{"compound": "ordered Ti₂Se₀.₅S₀.₅", "space_group": "P-6m2", "method": "hybrid DFT (HSE06)", "remark": "doubtful: it includes the strain energy of another functional's geometry", "energy of formation [eV/atom]": -0.96}
{"compound": "Ga₅AlP₃Sb₃", "space_group": "P3m1", "method": "DFT-PBEsol", "energy of formation [eV/atom]": -0.22}
{"compound": "Mg₂HgGe", "space_group": "Fm-3m", "method": "PET-OMAD-S (machine-learned potential)", "energy of formation [eV/atom]": -0.18}
{"compound": "rhombohedral LaFeO₃", "method": "LAK", "remark": "doubtful: it includes the strain energy of another functional's geometry", "energy of formation [eV/atom]": -2.87, "experiment": "LaFeO3 (Pnma): formation enthalpy -1351 kJ/mol (compiled experimental thermochemistry)"}
{"compound": "Hf₂GaC", "space_group": "R-3m", "method": "SCAN+rVV10", "energy of formation [eV/atom]": -0.85}
{"compound": "MoSiSb", "space_group": "P4/nmm", "method": "DFT-PBEsol", "energy of formation [eV/atom]": -0.21}
{"compound": "ordered In₀.₄Ga₀.₆P₀.₈Sb₀.₂", "space_group": "Cm", "method": "DFT (r2SCAN)", "energy of formation [eV/atom]": -0.38}
{"compound": "TiRu₇", "space_group": "Fm-3m", "method": "r2SCAN+rVV10", "energy of formation [eV/atom]": -0.07}
{"compound": "YRu₂AlSi", "space_group": "I4mm", "method": "AM05", "energy of formation [eV/atom]": -0.65}
{"compound": "ordered KLi₂P₀.₅Sb₀.₅", "space_group": "Pmm2", "method": "DFT-PBEsol", "energy of formation [eV/atom]": -0.54}
{"compound": "Zn₃Au₄Sn", "space_group": "Im-3m", "method": "hybrid DFT (HSE06)", "remark": "doubtful: it includes the strain energy of another functional's geometry", "energy of formation [eV/atom]": -0.10}
{"compound": "InGaB₂As₃Sb", "space_group": "Cm", "method": "PET-OMAD-S (machine-learned potential)", "energy of formation [eV/atom]": 0.12}
{"compound": "RbBiO2", "space_group": "C2/c", "method": "DFT-PBEsol", "energy of formation [eV/atom]": -1.38}
{"compound": "CsRbCa2Sb2", "space_group": "P4mm", "method": "DFT (r2SCAN)", "energy of formation [eV/atom]": -1.01}
{"compound": "La₂C", "space_group": "P-3m1", "method": "DFT (r2SCAN)", "energy of formation [eV/atom]": -0.27}
{"compound": "BaSn₃Te₄", "space_group": "Pm-3m", "method": "DFT (LDA)", "energy of formation [eV/atom]": -0.59}
{"compound": "ordered Cs₀.₅K₀.₅NaTe", "space_group": "P-3m1", "method": "r2SCAN-L", "energy of formation [eV/atom]": -1.16}
{"compound": "KTlGe", "space_group": "P-6m2", "method": "DFT-PBEsol", "energy of formation [eV/atom]": -0.02}
{"compound": "Co₃Al₂B₂", "space_group": "Cmmm", "method": "PET-OMat-S (machine-learned potential)", "energy of formation [eV/atom]": -0.42}
{"compound": "Hf₂ZrGa₃", "space_group": "Cmmm", "method": "DFT (r2SCAN)", "energy of formation [eV/atom]": -0.49}
{"compound": "KCo₂As₂", "space_group": "I4/mmm", "method": "hybrid DFT (HSE06)", "energy of formation [eV/atom]": -0.17}
{"compound": "Fe5Ni", "space_group": "P4/mmm", "method": "hybrid DFT (HSE06)", "remark": "not the ground state", "energy of formation [eV/atom]": -0.05}
{"compound": "Bi2As3P3S12", "space_group": "Pm", "method": "MS1", "remark": "doubtful: it includes the strain energy of another functional's geometry", "energy of formation [eV/atom]": -0.04}
{"compound": "ordered Sn₀.₅Si₂.₅C", "space_group": "Amm2", "method": "DFT (r2SCAN)", "energy of formation [eV/atom]": 0.38}